First-principles data

Within hybrid DFT (HSE06), CeCmV2O8 (space group I-4m2, tetragonal) is found to have a calculated smallest valence-to-conduction band separation at the same k-point of 1.86 eV.

cubic spinel cadmium indate was studied in hybrid DFT (HSE06), where its calculated smallest valence-to-conduction band separation at the same k-point equals 2.61 eV and its calculated fundamental gap including spin–orbit effects equals 2.52 eV.

Within hybrid DFT (HSE06), Ag3OsBr6Cl2 (space group C2/m, monoclinic) is found to have a calculated smallest valence-to-conduction band separation at the same k-point of 0.36 eV.

HoBi2O4I (space group P4/mmm) was studied in hybrid DFT (HSE06) (remark: 4f levels left out), where its calculated smallest valence-to-conduction band separation at the same k-point equals 2.70 eV.

Within hybrid DFT (HSE06), GdYO3 (space group Pnma) is found to have a calculated smallest valence-to-conduction band separation at the same k-point of 6.16 eV.

Within hybrid DFT (HSE06), Lu2CrH6 (space group Fm-3m, cubic) is found to have a calculated smallest valence-to-conduction band separation at the same k-point of 1.66 eV and a calculated fundamental gap including spin–orbit effects of 1.53 eV.

Within hybrid DFT (HSE06), LaAcNb2O8 (space group I-4, tetragonal) is found to have a calculated smallest valence-to-conduction band separation at the same k-point of 5.86 eV, a calculated fundamental gap including spin–orbit effects of 5.75 eV and a calculated direct gap E_g,dir with spin-orbit coupling included of 5.84 eV.

Within hybrid DFT (HSE06), Na4GeSe4·14H2O (space group C2) is found to have a calculated smallest valence-to-conduction band separation at the same k-point of 3.46 eV and a calculated fundamental gap including spin–orbit effects of 3.37 eV.

Within hybrid DFT (HSE06), Sr2InRuO6 (space group Fm-3m, cubic) is found to have a calculated smallest valence-to-conduction band separation at the same k-point of 2.78 eV.

Within hybrid DFT (HSE06), ordered Ba0.5Sr0.5HCl (space group P4mm, tetragonal) is found to have a calculated smallest valence-to-conduction band separation at the same k-point of 4.89 eV and a calculated fundamental gap including spin–orbit effects of 4.86 eV.

Rb2K(CO3)2 (space group C2/m, monoclinic) was studied in hybrid DFT (HSE06), where its calculated smallest valence-to-conduction band separation at the same k-point equals 0.25 eV.

UZrS4 (space group C2/m, monoclinic) was studied in hybrid DFT (HSE06), where its calculated smallest valence-to-conduction band separation at the same k-point equals 1.76 eV.

BaCuCl3 (space group P21/c) was studied in hybrid DFT (HSE06), where its calculated smallest valence-to-conduction band separation at the same k-point equals 4.48 eV and its calculated fundamental gap including spin–orbit effects equals 4.46 eV.

SrHfO3 (space group Pnma) was studied in GW (G0W0@r2SCAN), where its calculated smallest valence-to-conduction band separation at the same k-point equals 6.58 eV, its VBM quasiparticle weight Z equals 0.77, its quasiparticle renormalization factor Z at the CBM equals 0.83, its calculated fundamental gap including spin–orbit effects equals 6.47 eV and its calculated direct gap E_g,dir with spin-orbit coupling included equals 6.47 eV. Experiment gives SrHfO3 (Pnma) a band gap of 6.1 eV (film, spectroscopic ellipsometry).

Within hybrid DFT (HSE06), Rb2KTlF4 (space group P2/m, monoclinic) is found to have a calculated smallest valence-to-conduction band separation at the same k-point of 5.35 eV, a calculated fundamental gap including spin–orbit effects of 5.03 eV and a calculated direct gap E_g,dir with spin-orbit coupling included of 5.07 eV.

Rb3Ba2UO6 (space group C2/m, monoclinic) was studied in hybrid DFT (HSE06), where its calculated smallest valence-to-conduction band separation at the same k-point equals 3.25 eV.